Simulation summary

| Crystal | Space group | System | Method | Remark | Result | experiment |
|---|---|---|---|---|---|---|
| CaF<sub>6</sub>NiRb<sub>2</sub> | No. 166 | - | PBE+U | - | largest single-site spin moment (m<sub>max</sub>) 1.850 Bohr magnetons | - |
| rutile cobalt(II) fluoride | - | with the lattice vectors of MnF<sub>2</sub> | PBE+U | - | largest single-site spin moment (m<sub>max</sub>) 2.714 Bohr magnetons | unstrained CoF2 (rutile, P42/mnm): ordered moment 2.57 μB (powder, for Co, neutron diffraction) |
| Li<sub>2</sub>MnN<sub>2</sub> | No. 164 | under uniaxial strain of +1.5% in the [1-100] direction, other dimensions fixed | PBEsol | - | largest single-site spin moment (m<sub>max</sub>) 2.507 Bohr magnetons; strain energy 1.922 meV per atom; σ (uniaxial, tension positive) 4.949 GPa | - |
| CaFeO<sub>6</sub>Si<sub>2</sub> | No. 15 | -1.5% strain applied along the [001] axis | r²SCAN | - | largest single-site spin moment (m<sub>max</sub>) 3.678 Bohr magnetons; strain energy 1.264 meV per atom; σ (uniaxial, tension positive) -2.525 GPa | - |
| K2ReCl3Br3 | R3m | +3% shear strain between [0001] and [1-100] | HSE06@PBE | - | largest single-site spin moment (m<sub>max</sub>) 2.204 Bohr magnetons | - |
| B<sub>2</sub>BaCuO<sub>5</sub> | No. 5 | (001) plane strained biaxially by +1.5% | PBE | - | largest single-site spin moment (m<sub>max</sub>) 0.592 Bohr magnetons; strain energy 1.935 meV per atom; average in-plane stress (σ<sub>xx</sub> + σ<sub>yy</sub>)/2 (tensile > 0) 1.688 GPa | - |
| CoNi<sub>3</sub>O<sub>4</sub> | No. 65 | +2% strain applied along the [001] axis | HSEsol | - | largest single-site spin moment (m<sub>max</sub>) 2.621 Bohr magnetons | - |
| AuCoAsO4 | P21/c | - | r²SCAN | - | largest single-site spin moment (m<sub>max</sub>) 2.660 Bohr magnetons | - |
| Ni<sub>3</sub>O<sub>12</sub>SrV<sub>4</sub> | No. 2 | - | r²SCAN | - | largest single-site spin moment (m<sub>max</sub>) 1.630 Bohr magnetons | - |
| B<sub>4</sub>Li<sub>6</sub>MnO<sub>10</sub> | No. 2 | - | r²SCAN | - | largest single-site spin moment (m<sub>max</sub>) 4.560 Bohr magnetons | - |
| O<sub>6</sub>Pb<sub>2</sub>RuTi | No. 25 | - | r²SCAN | - | largest single-site spin moment (m<sub>max</sub>) 1.101 Bohr magnetons | - |
| MnTe<sub>3</sub>Zn<sub>2</sub> | No. 8 | +1.6% strain applied along the [100] axis | PBE | - | largest single-site spin moment (m<sub>max</sub>) 4.161 Bohr magnetons; strain energy 1.130 meV per atom; σ (uniaxial, tension positive) 0.753 GPa | - |
| copper metavanadate (CuV<sub>2</sub>O<sub>6</sub>) | No. 2 | (010) plane strained biaxially by +1.5% | PBEsol | - | largest single-site spin moment (m<sub>max</sub>) 0.561 Bohr magnetons; strain energy 2.658 meV per atom | unstrained CuV2O6 (triclinic, P-1): ordered moment 0.7 μB (for Cu, 0 K, powder neutron diffraction with NMR extrapolation) |
| NiV2O6 | C2/m | - | PBEsol | - | largest single-site spin moment (m<sub>max</sub>) 1.433 Bohr magnetons | - |
| Ruddlesden–Popper FFeO<sub>3</sub>Sr<sub>2</sub> | - | ferromagnetically ordered | PBEsol | - | largest single-site spin moment (m<sub>max</sub>) 3.409 Bohr magnetons | - |
| lambda-manganese dioxide | - | - | PBE | doubtful | largest single-site spin moment (m<sub>max</sub>) 2.508 Bohr magnetons | MnO2 (rutile, P42/mnm): ordered moment 2.34 μB (for Mn, neutron scattering) |
| Co<sub>2</sub>Na<sub>2</sub>O<sub>6</sub>Se | No. 12 | - | PBE+U | - | largest single-site spin moment (m<sub>max</sub>) 2.690 Bohr magnetons | - |
| Ca<sub>2</sub>Fe<sub>9</sub>O<sub>17</sub>Sr<sub>2</sub> | No. 5 | - | r²SCAN | - | largest single-site spin moment (m<sub>max</sub>) 4.090 Bohr magnetons | - |
| AgGdO<sub>8</sub>W<sub>2</sub> | No. 12 | - | PBE+U | - | largest single-site spin moment (m<sub>max</sub>) 6.840 Bohr magnetons | - |
| Ba<sub>2</sub>CrCuF<sub>8</sub> | No. 69 | (100) plane strained biaxially by -1.5% | PBE | - | largest single-site spin moment (m<sub>max</sub>) 3.466 Bohr magnetons; strain energy 2.674 meV per atom; average in-plane stress (σ<sub>xx</sub> + σ<sub>yy</sub>)/2 (tensile > 0) -1.401 GPa | - |
| Cr<sub>2</sub>CuS<sub>4</sub>Sc | No. 123 | - | r²SCAN | - | largest single-site spin moment (m<sub>max</sub>) 1.743 Bohr magnetons | - |
| half-Heusler FeSbV | - | with the lattice vectors of NbFeSb | WC | - | largest single-site spin moment (m<sub>max</sub>) 0.088 Bohr magnetons; VRH Poisson's ratio 0.212; longitudinal sound speed in the polycrystalline material 3.948 km/s; transverse wave speed c<sub>T</sub> in a polycrystalline solid 2.385 km/s; Debye temperature from elastic constants 303.7 K | - |
| F<sub>4</sub>FeLiNa | No. 74 | - | r²SCAN | - | largest single-site spin moment (m<sub>max</sub>) 3.690 Bohr magnetons | - |
| beta-Cu2P2O7 | C2/m | - | HSE06 | - | largest single-site spin moment (m<sub>max</sub>) 0.794 Bohr magnetons | - |